Benchmark for Li2MoO4 (R-3)

Static dielectric constant
- expt.: 5.61 (rhombohedral R-3, ceramic, microwave frequency, cold sintered, 95.7% dense)
- calculated, r2SCAN+D3: 5.24
- calculated, HSE: 5.35
- calculated, r2SCANh: 5.22
- calculated, revPBE: 5.75
- calculated, revPBE+D3: 5.43
- calculated, r2SCAN+D4: 5.25
- calculated, PBE+U: 5.58
- calculated, DFT-LDA: 5.47
- calculated, GGA-PBE: 5.55
- calculated, GGA-PBEsol: 5.51
- calculated, r²SCAN: 5.27
- calculated, PBE0: 5.34
- calculated, r2SCAN+rVV10: 5.25
- calculated, RPBE: 5.76

Formation energy
- expt.: -1520 kJ/mol, or -2.251 eV/atom (formation enthalpy, 298.15 K, National Bureau of Standards evaluation of thermochemical measurements)
- expt.: -1521 kJ/mol, or -2.252 eV/atom (formation enthalpy, hexagonal)
- calculated, LAK: -2.398 eV/atom
- calculated, PBE0: -2.203 eV/atom
- calculated, HSE06+D3: -2.162 eV/atom
- calculated, revPBE+D3: -2.104 eV/atom
- calculated, r²SCAN: -2.323 eV/atom
- calculated, r2SCAN+D4: -2.341 eV/atom
- calculated, B3LYP: -2.418 eV/atom
- calculated, r2SCAN0: -2.284 eV/atom
- calculated, GGA-PBE: -2.206 eV/atom
- calculated, DFT-LDA: -2.392 eV/atom
- calculated, GGA-PBEsol: -2.195 eV/atom
- calculated, rVV10: -2.341 eV/atom
- calculated, revPBE: -2.119 eV/atom
- calculated, HSE: -2.194 eV/atom

Volume
- expt.: 13.49 Å³/atom (150 K, diffraction)
- calculated, optB88-vdW: 13.6 Å³/atom
- calculated, LAK: 13.41 Å³/atom
- calculated, revPBE: 14.69 Å³/atom
- calculated, vdW-DF2: 14.1 Å³/atom
- calculated, PBE+U: 14.03 Å³/atom
- calculated, GGA-PBE: 14.02 Å³/atom
- calculated, rVV10: 13.6 Å³/atom
- calculated, DFT-LDA: 12.66 Å³/atom
- calculated, HSE: 13.57 Å³/atom
- calculated, PBE0: 13.56 Å³/atom
- calculated, r²SCAN: 13.42 Å³/atom
- calculated, GGA-PBEsol: 13.48 Å³/atom
- calculated, r2SCAN+D4: 13.27 Å³/atom
- calculated, SCAN: 13.34 Å³/atom

Lattice constant a
- expt.: 14.318 Å (150 K, diffraction)
- expt.: 14.33 Å
- expt.: 14.24 Å
- calculated, r²SCAN: 14.31 Å
- calculated, GGA-PBE: 14.52 Å
- calculated, HSE: 14.36 Å
- calculated, r2SCAN0: 14.23 Å
- calculated, SCAN: 14.28 Å
- calculated, vdW-DF2: 14.54 Å
- calculated, revPBE: 14.74 Å
- calculated, PBE+D3: 14.31 Å
- calculated, DFT-LDA: 14.03 Å
- calculated, HSE06+D3: 14.14 Å
- calculated, GGA-PBEsol: 14.33 Å
- calculated, PBE0: 14.36 Å
- calculated, optB88-vdW: 14.36 Å
- calculated, revPBE+D3: 14.32 Å

Density
- expt.: 3.03 g/cm³ (single crystal)
- calculated, r2SCAN+U: 3.07 g/cm³
- calculated, r²SCAN: 3.07 g/cm³
- calculated, HSE: 3.04 g/cm³

Lattice constant c
- expt.: 9.584 Å
- calculated, vdW-DF2: 9.702 Å
- calculated, r2SCAN+D3: 9.49 Å
- calculated, HSE: 9.572 Å
- calculated, rVV10: 9.587 Å
- calculated, optB88-vdW: 9.59 Å
- calculated, r²SCAN: 9.535 Å
- calculated, r2SCAN+rVV10: 9.494 Å
- calculated, DFT-LDA: 9.359 Å
- calculated, GGA-PBEsol: 9.551 Å
- calculated, HSEsol: 9.481 Å
- calculated, GGA-PBE: 9.677 Å
- calculated, vdW-DF-cx: 9.636 Å
- calculated, PBE0: 9.569 Å
- calculated, HSE06+D3: 9.45 Å